BaAgO2 (space group Cmcm) by HSE06 (remark: doubtful: the run may have ended in a false, metastable or unconverged electronic or spin state) => calculated E_gap 0.00 eV
V3CrB2 (space group Fmm2) by HSE06 => calculated E_gap 0.00 eV
Cr2Mn (space group Cmcm), +0.8% biaxial strain in the (010) plane by PBEsol => average volume per atom 11.0 A^3/atom
zinc-blende CuBr by LDA => average volume per atom 21.3 A^3/atom [expt.: volume = 23.03 Å³/atom (diffraction)]
delafossite CuInO2, under uniaxial strain of +1.5% in the [11-20] direction, other dimensions fixed by HISS => calculated lowest direct bandgap 3.614 eV, energy difference ΔE with respect to the unstrained lattice 1.974 meV atom⁻¹, uniaxial stress (tension positive) 3.076 GPa
Pd3Zn (space group I4/mmm) by r2SCAN => lowest q = 0 optical phonon frequency ν_opt (minus sign if imaginary) 124.5 cm-1
Ti2IrNiCu2Al2 (space group P-4m2) by r2SCAN => ρ_ab (phonon-limited, 300 K) 63.30 μΩ-cm, phonon-limited electrical resistivity ρ_c at 300 K 51.40 μΩ-cm, e-ph coupling constant 0.536, electron mean free path at 300 K 2.662 nm
Ge4S5Te3 (space group P3m1) by rVV10 => formation energy from the elements -0.12 eV/atom